DFT results

HISS gives rhombohedral CaPbS₂ in R3̄m, #166 a calculated direct band gap of 2.703 eV.
Experimentally, InSe (R3m) has a smallest direct gap of 1.35 eV (rhombohedral). HSE06+D3(BJ) predicts that gamma-indium monoselenide in R3m, #160 has a calculated direct band gap of 1.163 eV.
B1WC gives CaPbHf2O6 in Imm2 (+1% biaxial strain in the (100) plane) a calculated direct band gap of 4.553 eV.
In the lab, Mg0.25Zn0.75O (alloy, wurtzite, P63mc) shows a band gap of 3.8 eV (film, 300 K, optical absorption). vdW-DF-cx gives orthorhombic MgO₄Zn₃ in Cmmm, #65 a calculated direct band gap of 1.385 eV.
hybrid DFT (HSE06) predicts that trigonal GeMgO₆Sc₂ in P3̄m1, #164 (+1.6% biaxial strain in the (0001) plane, other dimensions held) has a calculated direct band gap of 0.322 eV.
HISS+SOC gives CaPbSO6 in P312 a calculated direct band gap of 4.553 eV.
evGW0@PBEsol gives monoclinic MgSe₇Y₄ in Cm, #8 a calculated direct band gap of 2.178 eV.
MS-B86bl predicts that InGa3P4 in Amm2 has a calculated direct band gap of 1.414 eV.